DFT results

## Rb2MnTe2 (rubidium manganese telluride) in #72, -2.25% biaxial strain in the (001) plane, other dimensions held
PBEsol+U results
net spin moment: 1.00 Bohr magnetons per atom

## WVS4 in P-6m2
DFT (PBE) results
net spin moment: 0.13 Bohr magnetons per atom

## Cd2FeClBr5 in #156, -2.25% biaxial strain in the (0001) plane
HSE06 hybrid DFT results
net spin moment: 0.44 Bohr magnetons per atom

## Mg4VN4 in P-43m
DFT (PBEsol) results
net spin moment: 0.11 Bohr magnetons per atom

## WVS3Se in #156, +1% uniaxial strain along [11-20]
PBE+D3(BJ) results
net spin moment: 0.14 Bohr magnetons per atom

## ScMnCo intermetallic in #74
DFT-LDA results
remark: not the ground state
net spin moment: 0.29 Bohr magnetons per atom

## WCoGe in P-62m
DFT-LDA results
net spin moment: 0.00 Bohr magnetons per atom

## LiFePO4 in Fdd2, spins ferromagnetic
LAK results
net spin moment: 0.57 Bohr magnetons per atom
measured: LiFePO4 (orthorhombic olivine, Pnma): saturation moment per atom = 0.6286 μB (single crystal, in a saturating field, 5 K, pulsed-field magnetization)

## VNbS4 (vanadium niobium sulfide), two-dimensional crystal
HSE06 hybrid DFT results
net spin moment: 0.33 Bohr magnetons per atom

## Na2LaNdO4 in I-4m2
r2SCAN+D4 results
net spin moment: 0.38 Bohr magnetons per atom

## Cd2CoReO6 (cadmium cobalt rhenium oxide) in #14
r2SCAN meta-GGA results
net spin moment: 0.20 Bohr magnetons per atom

## LiVAsO5 in #62
DFT (PBE) results
net spin moment: 0.12 Bohr magnetons per atom

## MgMn6Sn6 in P6/mmm, spins alternating (0001) planes
DFT (PBE) results
net spin moment: 0.00 Bohr magnetons per atom

## AgCuNiBi intermetallic in #216, on the lattice of AgCuNiSn
r2SCAN meta-GGA results
net spin moment: 0.00 Bohr magnetons per atom

## Ni3Os intermetallic in #139, on the lattice of Ni3Fe
DFT (PBE) results
net spin moment: 0.00 Bohr magnetons per atom

## rutile MnO2, -1% biaxial strain in the (001) plane
HSE06 hybrid DFT results
net spin moment: 0.00 Bohr magnetons per atom